First-principles data

* FePd₃ (Pmmm), using the FeCo₃ cell parameters: DFT (PBEsol) net magnetization 0.79 μB/atom [lab value: unstrained FePd3 (Pm-3m): net moment = 1.1 μB/atom (reduced to 0 K, by magnetic induction measurements)]
* alpha-gallium(III) nitride: DFT-LDA lowest zone-centre optic mode frequency (negative when imaginary) 140.0 cm⁻¹
* TaSiC2 (P63mc): DFT (r2SCAN) ΔHf -0.01 eV/atom
* Ni4GeSi3 (Pm), +2.4% biaxial strain in the (010) plane: DFT (PBE) DOS within ~0.2 eV of EF 0.327 states/eV per atom, avg. in-plane stress (+ = tension) 1.263 GPa